We ran PBE on ZrN (space group P63/mmc) (+0.75% biaxial strain in the (10-10) plane) and found that its atomic volume is 12.3 Å3/atom. In the lab, unstrained ZrN (Fm-3m) shows a volume of 11.99 Å³/atom (diffraction). We ran PBEsol on Cr2WHfN4 (space group P3m1) (-1% biaxial strain in the (0001) plane) (remark: doubtful) and found that its atomic volume is 9.2 Å3/atom. When HgMg2S2Se (space group P3m1) is calculated with PET-OMat-S (machine-learned potential), the atomic volume is 25.6 Å3/atom. We ran PBE on V4CN3 (space group P3m1) (at 3 GPa) and found that its atomic volume is 10.8 Å3/atom. When Bi2TeSe (space group P3m1) is calculated with rev-vdW-DF2, the atomic volume is 32.3 Å3/atom. We ran PBE+U+D3(BJ) on monoclinic SnCdCu2O4 (space group C2/m) (biaxially strained by -0.75% in the (001) plane) and found that its atomic volume is 14.3 Å3/atom. We ran PBE+U on tetragonal Ni2CaF8 (space group I422) and found that its atomic volume is 13.4 Å3/atom. When Cs2AgYBr6 (space group P4/mmm) (P4/mmm order with 33% unlike pairs) is calculated with PBEsol, the atomic volume is 35.4 Å3/atom. We ran PBE on orthorhombic ordered Ta0.5Nb0.5Mo0.5W0.5N2 (space group Pmm2) and found that its atomic volume is 10.6 Å3/atom. We ran LDA on rhombohedral Sn3CdS2Se2 (space group R-3m) (biaxially strained by -1% in the (0001) plane) and found that its atomic volume is 23.0 Å3/atom. We ran EAM (force field) on orthorhombic NiPt2Fe (space group Pmmm) and found that its atomic volume is 12.7 Å3/atom. We ran PBE+U on SnV3O7 (space group P21/m) and found that its atomic volume is 12.2 Å3/atom. When rhombohedral lead metaantimonate (space group R-3m) is calculated with PBE, the atomic volume is 13.5 Å3/atom. Experimentally, PbSb2O6 (P-31m) has a volume of 14.54 Å³/atom (diffraction). When monoclinic ordered Cd0.75Hg0.25Te (space group Pm) (under uniaxial strain of +3% in the [010] direction) is calculated with optB88-vdW, the atomic volume is 37.3 Å3/atom. When tetragonal Al5NiCo4 (space group P4/m) is calculated with PBE, the atomic volume is 11.8 Å3/atom. We ran PET-MAD-S 1.6 (machine-learned potential) on tetragonal ZnCd2N2 (space group I4/mmm) and found that its atomic volume is 14.4 Å3/atom.